Computed values

Crystal & Space group & Method & Remark & V/N [Å³/atom] & experimental value \\
\hline
monoclinic tungsten trioxide & P2₁/c, #14 & r2SCAN+D3 & D3 may have made this false & 13.1 & volume = 13.22 Å³/atom (diffraction) \\
Ag₅SbS₄ & Cmc2₁, #36 & HSEsol & - & 20.5 & volume = 20.80 Å³/atom (diffraction) \\